Calculations on NbTaMo2 (Fm-3m) with r2SCAN meta-GGA yield a volume per atom of 17 Å3/atom.
With r2SCAN meta-GGA, we obtain for Hf₂NbCN₂ (#156) (using the Hf₂ZrCN₂ cell parameters) a ρλ figure of merit for c-axis transport of 17.45 10⁻¹⁶ Ω m².
Calculations on K₃AuO (#221) with PBEsol+D3 (remark: doubtful) yield a harmonic mean of the directional hole effective masses of 1.892 m_0.
Calculations on Ta (Im-3m) (+1.5% biaxial strain in the (001) plane) with r2SCAN meta-GGA yield an e-ph resistivity at 300 K (I ∥ ab) of 15.82 μΩ-cm, an e-ph resistivity at 300 K (I ∥ c) of 14.81 μΩ-cm, an electron-phonon coupling constant λ of 1.062 and an electron MFP at 300 K of 3.193 nm. When unstrained Ta (Im-3m) is measured, the resistivity is 13.1 μΩ cm (polycrystal, 293 K, handbook value), the resistivity is 13.4 μΩ cm (293 K) and the electron–phonon coupling constant is 0.78 (inversion of superconducting tunnelling spectra).
With r2SCAN meta-GGA, we obtain for Li4SeS (R-3m) (1 + 1 superlattice) a conduction-band effective mass of 0.39 m_0.
Calculations on InB3N4 (P-43m) with GW (G0W0 from PBE) yield a calculated direct band gap of 4.576 eV.
Calculations on AuInBi (P4/nmm) with SevenNet-0 (machine-learned potential) yield a G_Hill of 7.07 GPa, a Hill Young's modulus EH of 20.22 GPa, an elastic stiffness c11 of 61.78 GPa, an elastic stiffness c12 of 45.29 GPa, an elastic stiffness c13 of 41.19 GPa and an elastic stiffness c33 of 60.07 GPa.
Calculations on zinc-blende ZnS (F-43m) with LDA+U yield a calculated direct band gap of 2.290 eV. As measured, it has a band gap of 3.6 eV (sphalerite, at Γ).
With DFT (PBEsol), we obtain for rock-salt TaC (Fm-3m) a K0 of 346 GPa. In experiments on TaC (Fm-3m), the bulk modulus is 344 GPa (room-temperature experiment of Brown et al. 1966).
Calculations on cubic SrF₂ (#225) (-0.8% isotropic strain within the (001) plane) with DFT (PBEsol) yield a lowest optical-branch frequency at the BZ center (negative for an imaginary mode) of 222.0 cm-1, an average lattice thermal conductivity at 300 K of 9.760 W/m-K, a phonon thermal conductivity perpendicular to the c-axis at 300 K of 9.849 W/m-K, a phonon thermal conductivity along the c-axis at 300 K of 9.583 W/m-K and a lattice thermal conductivity (κxx + κyy + κzz)/3 at 300 K with one isotope per element of 9.776 W/m-K. Experiment gives unstrained SrF2 (Fm-3m) a thermal conductivity of 9.035 W/(m K) (300 K) and a thermal conductivity of 0.1 W/(cm K). Experiment gives unstrained SrF2 (cubic, Fm-3m) a thermal conductivity of 8.3 W/(m K) (single crystal, 300 K).
With DFT (PBEsol), we obtain for NbRuRhAl (#99) a K0 of 228 GPa.
With PET-OMat-S (machine-learned potential), we obtain for 2H-SiC (+1.6% isotropic strain within the (0001) plane) an average lattice thermal conductivity at 300 K of 295.9 W/m-K, a phonon thermal conductivity perpendicular to the c-axis at 300 K of 304.6 W/m-K, a phonon thermal conductivity along the c-axis at 300 K of 278.6 W/m-K and a lattice thermal conductivity (κxx + κyy + κzz)/3 at 300 K with one isotope per element of 327.6 W/m-K. When SiC (4H, P63mc) is measured, the thermal conductivity is 4.9 W/(cm K), or 490 W/(m K) (very high purity, lightly n-type). When unstrained SiC (4H, P63mc) is measured, the thermal conductivity is 345 W/(m K) (single crystal, along c, 300 K, semi-insulating). When unstrained SiC (hexagonal α, P63mc) is measured, the thermal conductivity is 490 W/(m K) (single crystal, in the basal plane, 298 K).
Calculations on Sc₂InN₃ (#164) with DFT (PBEsol) yield a calculated band gap of 1.0 eV.
With DFT (PBEsol), we obtain for alpha-CaF₂ (under biaxial strain of -1.5% in the (001) plane, other dimensions fixed) an average distance from each atom to its closest neighbor of 2.326 angstrom, a shortest center-to-vertex distance in the F coordination polyhedron of 2.326 angstrom and a d_max from F to its first coordination shell of 2.326 angstrom.
Calculations on Zr₂VN₃ (#164) with DFT (PBEsol) (remark: doubtful) yield a K0 of 281 GPa.
Calculations on Sb₂GaP₂As (#119) with PET-OMAD-S (machine-learned potential) yield an enthalpy of formation of 0.2 eV/atom.